{"compound": "ordered GeSe0.5S0.5", "space_group": "No. 26", "method": "GW (G0W0 from PBE)", "calculated band gap [eV]": 1.5, "observed": "GeSe0.5S0.5 (alloy, Pnma): band gap = 1.38 eV (polarised absorption and photoreflectance)"}
{"compound": "Cu1 Mo2 Rh1", "space_group": "No. 47", "system": "same cell size and shape as Mo2RhPt", "method": "DFT (r2SCAN)", "calculated band gap [eV]": 0.0}
{"compound": "KRbCdZn2Se4", "space_group": "Cm", "method": "DD-RSH-CAM+SOC", "calculated band gap [eV]": 2.8}
{"compound": "As1 Cu1 Ga2 S2", "space_group": "No. 119", "system": "-2% uniaxial strain parallel to [100]", "method": "hybrid DFT (HSE06)", "calculated band gap [eV]": 1.1}
{"compound": "Al1 Co3 Ga2", "space_group": "No. 123", "method": "DFT (PBEsol)", "calculated band gap [eV]": 0.0}
{"compound": "MgCo4Te2Se3", "space_group": "P1", "method": "PBEsol+SOC", "calculated band gap [eV]": 0.0}
{"compound": "Al1 Ni2 Ti1", "space_group": "No. 139", "method": "hybrid DFT (HSE06)", "calculated band gap [eV]": 0.0, "observed": "Al1 Ni2 Ti1 (Heusler, Fm-3m): band gap = 0 eV (a metal, no gap)"}
{"compound": "ordered AlSb0.25P0.75", "space_group": "No. 4", "method": "DFT (LDA)", "calculated band gap [eV]": 0.5}
{"compound": "tungsten(IV) sulfide", "space_group": "No. 194", "system": "same cell size and shape as WSe2", "method": "GW (G0W0 from PBEsol)", "calculated band gap [eV]": 1.1, "observed": "unstrained WS2 (2H, P63/mmc): band gap = 1.35 eV"}
{"compound": "Ga1 In2 N6 Sc3", "space_group": "No. 38", "method": "hybrid DFT (HSE06)", "calculated band gap [eV]": 2.0}
{"compound": "1T-chromium diselenide", "method": "BEEF-vdW", "calculated band gap [eV]": 0.0, "observed": "CrSe2 (1H (trigonal prismatic) monolayer, P63/mmc): band gap = 0.75 eV (monolayer, film, nanostructure, scanning tunneling spectroscopy)"}
{"compound": "C1 Ge5", "space_group": "No. 4", "system": "+3% uniaxial strain parallel to [010]", "method": "DFT (r2SCAN)", "calculated band gap [eV]": 0.0}
{"compound": "Al2 La1 Ni5", "space_group": "No. 139", "method": "PBEsol+DMFT", "calculated band gap [eV]": 0.0}
{"compound": "S2 Se4 Sn1 Zr2", "space_group": "No. 156", "method": "TASK", "calculated band gap [eV]": 1.1}
{"compound": "ordered Sc0.5Ga0.25Al0.25N", "space_group": "No. 10", "system": "+2% uniaxial strain parallel to [100]", "method": "optB88-vdW", "calculated band gap [eV]": 1.2}
{"compound": "Pt3 S5 Te1", "space_group": "No. 8", "system": "+3% uniaxial strain parallel to [010]", "method": "rev-vdW-DF2", "calculated band gap [eV]": 0.0}
{"compound": "hcp titanium", "system": "[0001]–[11-20] shear strain: +5.4%", "method": "WC", "calculated band gap [eV]": 0.0, "observed": "unstrained Ti (P63/mmc): band gap = 0 eV (a metal, no gap)"}
{"compound": "Ga5 In1 Sb6", "space_group": "No. 146", "system": "under biaxial strain of -1% in the (0001) plane", "method": "GW (G0W0 from r2SCAN)", "calculated band gap [eV]": 0.6}
{"compound": "ordered In0.75Ga0.25P0.75As0.25", "space_group": "No. 8", "system": "under biaxial strain of -2.4% in the (001) plane", "method": "GW (G0W0 from r2SCAN)", "calculated band gap [eV]": 1.2}
{"compound": "S1 Se5 Zr3", "space_group": "No. 156", "system": "external pressure of 4 GPa", "method": "M08-SO", "calculated band gap [eV]": 2.7}
{"compound": "TlPbGaH6", "space_group": "P3m1", "method": "hybrid DFT (HSE06)", "calculated band gap [eV]": 2.1}
{"compound": "Al1 As7 Au3 In3", "space_group": "No. 160", "method": "HISS", "calculated band gap [eV]": 0.0}
{"compound": "Cu2 O4 Si1", "space_group": "No. 122", "system": "+1.6% biaxial (001) strain at constant perpendicular cell length", "method": "DFT (PBEsol)", "calculated band gap [eV]": 0.0}
{"compound": "Ag1 In1 Li1 Zn1", "space_group": "No. 216", "system": "same cell size and shape as PdAgZnIn", "method": "PBEsol+SOC", "calculated band gap [eV]": 0.0}